[HSE06 hybrid DFT] tetragonal cadmium selenide (CdSe) (P4_2/mnm), on the lattice of CdS: calculated smallest direct gap = 2.001 eV; vs experiment: unstrained CdSe (wurtzite, P63mc): band gap 1.73 eV (at Γ)
[HSE06 hybrid DFT] orthorhombic Be2SnZn2Te5 (Imm2): calculated smallest direct gap = 1.523 eV
[r2SCAN meta-GGA] rhombohedral ScAlN2 (R-3m), at 16 GPa: calculated smallest direct gap = 2.960 eV
[GW (G0W0 from r²SCAN)] ilmenite-type ZnGeO3 (R-3): calculated smallest direct gap = 4.983 eV
[QSGW] monoclinic GaAlS2Se (Cm), +0.5% biaxial strain in the (100) plane: calculated smallest direct gap = 4.059 eV
[HSE06 hybrid DFT] rhombohedral NaBiSe2 (R-3m), on the lattice of NaErSe2: calculated smallest direct gap = 1.865 eV
[HSE06 hybrid DFT] MgZn2S2Te (P3m1), on the lattice of CdZn2S2Te: calculated smallest direct gap = 1.418 eV
[DD-r²SCANH] tetragonal K2CdSnO4 (I-4): calculated smallest direct gap = 4.623 eV
[HSE06+D3(BJ)] BrF5 (Cmc21), at 1.5 GPa: calculated smallest direct gap = 5.735 eV
[TASK] rhombohedral MgCdZn3S5 (R3m), +2% uniaxial strain along [1-100]: calculated smallest direct gap = 3.321 eV
[HSE06 hybrid DFT] hexagonal SrSn3O4 (P-62c), on the lattice of BaSn3O4: calculated smallest direct gap = 2.648 eV
[r2SCAN meta-GGA] triclinic AcAg2BSe3S (P1): calculated smallest direct gap = 0.604 eV
[HSE06 hybrid DFT] rhombohedral K3TaSeTe3 (R3m), +2.4% uniaxial strain along [1-100], other dimensions held: calculated smallest direct gap = 2.083 eV, energy relative to the unstrained cell = 1.136 meV/atom, uniaxial stress, positive in tension = 0.381 GPa
[r2SCAN meta-GGA] tetragonal GaAl2BN4 (I-4), at 6 GPa: calculated smallest direct gap = 3.691 eV
[HSE06 hybrid DFT] tetragonal Hf2N2O (I4/mmm): calculated smallest direct gap = 3.367 eV
[MVS] InAl2P2As (I-4m2): calculated smallest direct gap = 2.444 eV
[DFT (PBEsol)] wurtzite silicon carbide, -3% uniaxial strain along [0001]: calculated smallest direct gap = 3.631 eV; vs experiment: unstrained SiC (3C, F-43m): smallest direct gap 6.0 eV (298 K)
[r²SCAN+rVV10+SOC] trigonal Hf3Zr2SSe9 (P3m1): calculated smallest direct gap = 1.208 eV
[DFT (PBEsol)] monoclinic SrN3Br (P2_1/m): calculated smallest direct gap = 3.770 eV
[HSE06 hybrid DFT] monoclinic zirconium diselenide (ZrSe2) (P2_1/m): calculated smallest direct gap = 1.639 eV; vs experiment: ZrSe2 (P-3m1): smallest direct gap 1.61 eV
[HSE06+D3(BJ)] trigonal Sn2TiS2Se4 (P-3m1), +3% biaxial strain in the (0001) plane, other dimensions held: calculated smallest direct gap = 0.859 eV, energy relative to the unstrained cell = 19.29 meV/atom, mean in-plane stress, positive in tension = 4.412 GPa
[HSE06+D3(BJ)] Ga2SeS (P3m1), +0.5% uniaxial strain along [1-100]: calculated smallest direct gap = 2.154 eV, energy relative to the unstrained cell = 0.182 meV/atom, uniaxial stress, positive in tension = 0.525 GPa
[r²SCAN+D3(BJ)] CuYS2 (Pnma): calculated smallest direct gap = 1.472 eV
[LC-ωPBE] monoclinic SnGeSi6 (Pm): calculated smallest direct gap = 4.888 eV
[AM05] delafossite copper aluminum oxide (R-3m), +1.6% uniaxial strain along [11-20]: calculated smallest direct gap = 2.656 eV
[GW (G0W0 from PBE)] monoclinic HgSb2Se2Cl2 (C2/m), +2.4% biaxial strain in the (001) plane: calculated smallest direct gap = 1.756 eV
[rVV10] tetragonal SnGeO2 (P4mm), -4.5% biaxial strain in the (001) plane: calculated smallest direct gap = 2.074 eV
[DFT-LDA] C (Fd-3m), -1.5% biaxial strain in the (110) plane: calculated smallest direct gap = 5.348 eV; vs experiment: unstrained C (diamond, Fd-3m): smallest direct gap 7.3 eV
[HSE06+D3(BJ)] rhombohedral In3GaSe4 (R3m), -1.5% biaxial strain in the (0001) plane: calculated smallest direct gap = 1.437 eV, energy relative to the unstrained cell = 3.799 meV/atom, mean in-plane stress, positive in tension = -1.539 GPa
[DD-r²SCANH] monoclinic Ba2CaO3 (C2/c), +2.4% shear strain between [001] and [010]: calculated smallest direct gap = 5.707 eV
[WC] tetragonal LiAgGa2S4 (I-42m), +2.4% biaxial strain in the (001) plane: calculated smallest direct gap = 1.179 eV
[evGW@r²SCAN] hexagonal lithium niobite (LiNbO2) (P6_3/mmc), -2% uniaxial strain along [11-20]: calculated smallest direct gap = 2.610 eV